formula & symmetry & method & remark & bulk modulus K [GPa] & experimental value \\
\hline
Cu3In2 & P-3m1 & SevenNet-0 (machine-learned potential) & - & 84 & - \\
ZrTiGe2Te2 & P4mm & PET-MAD-S 1.6 (machine-learned potential) & - & 73 & - \\
ordered Hf0.8Zr0.2Co & P4/mmm & r²SCAN & doubtful & 147 & - \\
Y2Sc6SbAs7 & Imm2 & SevenNet-l3i5 (machine-learned potential) & - & 77 & - \\
Sr2CN2ClBr & Cm & GGA-PBEsol & - & 44 & - \\
La2RhAs2 & P6_3/mmc & PET-MAD-S 1.6 (machine-learned potential) & - & 78 & - \\
Mg4Pt2PdAg & R-3m & GGA-PBEsol & - & 109 & - \\
BaSr3Sb2O & I4mm & SevenNet-l3i5 (machine-learned potential) & - & 34 & - \\
Ti2HfCN2 & P-3m1 & HSE03 & - & 282 & - \\
Mg4SnTe2Se3 & Cm & PET-OMat-S (machine-learned potential) & - & 31 & - \\
Ti3TaRu4 & P4/mmm & PET-MAD-S 1.6 (machine-learned potential) & - & 159 & - \\
CoCuAl3 & R3m & EAM (force field) & - & 85 & - \\
LaScAl4 & F-43m & GGA-PBEsol & - & 78 & - \\
Sc2HfB6 & P6/mmm & MACE-MPA-0 (machine-learned potential) & - & 223 & - \\
BeZn3S4 & P-43m & r²SCAN & - & 85 & - \\
CoCu & R3m & PET-OMat-S (machine-learned potential) & - & 166 & - \\
SrZn4Ge3 & P4/mmm & PET-MAD-S 1.6 (machine-learned potential) & - & 62 & - \\
Ba2CaZn11 & Immm & r²SCAN & doubtful: the cells may differ in a second way, such as a distortion that only some of them made, so their differences needn't come from the stated change & 43 & - \\
ScInSe2 & R-3m & GGA-PBEsol & - & 48 & - \\
Au4InBi & Cmcm & PET-MAD-S 1.6 (machine-learned potential) & - & 92 & - \\
Mg2HgZnSe2S2 & C2 & WC & - & 57 & - \\
Au & Fm-3m & MACE-MPA-0 (machine-learned potential) & - & 135 & bulk modulus = 173 GPa \\
ordered AmAs0.5P0.5 & P4/mmm & r²SCAN & - & 65 & - \\
Ti2CSn & C2/m & HSE & - & 144 & Ti2CSn (MAX 211): bulk modulus = 152 GPa (anvil cell compression) \\